Calculated properties

Formula & Symmetry & Theory & Remark & Volume [Å³/atom] & experiment \\
\hline
CsCl-type TlBr & - & rev-vdW-DF2 & - & 31.4 & volume = 31.52 Å³/atom (diffraction) \\
monoclinic GaBr3 & P21/c & LDA & - & 28.9 & volume = 32.76 Å³/atom (diffraction) \\
orthorhombic Sn2BaS5 & Pccn & PBE & - & 26.7 & volume = 25.21 Å³/atom (293 K, diffraction) \\
monoclinic CuO & - & r2SCAN+D4 & - & 10.7 & volume = 10.11 Å³/atom (diffraction) \\
C40 CrSi2 & P6222 & HSE06+D3 & - & 11.0 & volume = 12.02 Å³/atom (diffraction) \\
chalcopyrite ZnSiAs2 & I-42d & PBE+D3 & - & 21.3 & - \\
strontianite (SrCO3) & Pnma & rev-vdW-DF2 & - & 12.9 & volume = 12.76 Å³/atom (diffraction) \\
rhombohedral In2Zn2S5 & R3m & B3LYP & - & 23.6 & volume = 22.00 Å³/atom (diffraction) \\
monoclinic SnCs2P2Se6 & P21/c & revPBE & it relaxed far from the starting structure & 40.3 & volume = 32.97 Å³/atom (293 K, diffraction) \\
CrOCl & Pmmn & rev-vdW-DF2 & - & 15.8 & - \\
spinel Cr2FeS4 & Fd-3m & AM05 & - & 16.3 & volume = 17.85 Å³/atom (diffraction) \\
orthorhombic AgIO3 & Pca21 & PBE & - & 16.8 & volume = 15.94 Å³/atom (diffraction) \\
monoclinic TaInO4 & - & AM05 & - & 12.1 & volume = 11.98 Å³/atom (diffraction) \\
fcc Ir & Fm-3m & OFR2 & - & 14.1 & volume = 14.15 Å³/atom (diffraction) \\
Ga4SnS7 & Pc & r2SCANh & - & 23.4 & volume = 22.91 Å³/atom (293 K, diffraction) \\
cubic Rb2TeBr6 & - & optB88-vdW & - & 34.6 & - \\